We ran DFT-HSE06 on half-Heusler TaRhSn and found that its calculated energy gap is 1.62 eV.

We ran r2SCAN+U on CoCrO4 (#63) and found that its calculated energy gap is 1.77 eV.

We ran HSE06+D3 on Ag2Al2Te3S (C2) and found that its calculated energy gap is 2.25 eV.

We ran DFT-HSE06 on ordered Ba0.75Ca0.25O (#38) and found that its calculated energy gap is 3.75 eV.

We ran DFT-HSE06 on AgZn2GaSe4 (#121) and found that its calculated energy gap is 1.84 eV.

We ran DFT-r2SCAN on TiCuGe (#62) and found that its calculated energy gap is 0.00 eV.

We ran DFT-HSE06 on LaCCl (#12) and found that its calculated energy gap is 0.00 eV.

We ran DFT-HSE06 on KGa3 (#119) and found that its calculated energy gap is 0.56 eV.

When BiNb2O6F (#74) is calculated with DFT-HSE06, the calculated energy gap is 3.55 eV.

We ran DFT-HSE06 on SrCaCl2F2 (#129) and found that its calculated energy gap is 6.95 eV.

We ran HSE06 with spin-orbit coupling on HfTe5 (#63) and found that its calculated energy gap is 0.00 eV. When it is measured, the band gap is 0.03 eV (single crystal, 185 K, ARPES).

We ran DFT-HSE06 on SmHO (#216) (remark: 4f levels left out) and found that its calculated energy gap is 4.72 eV.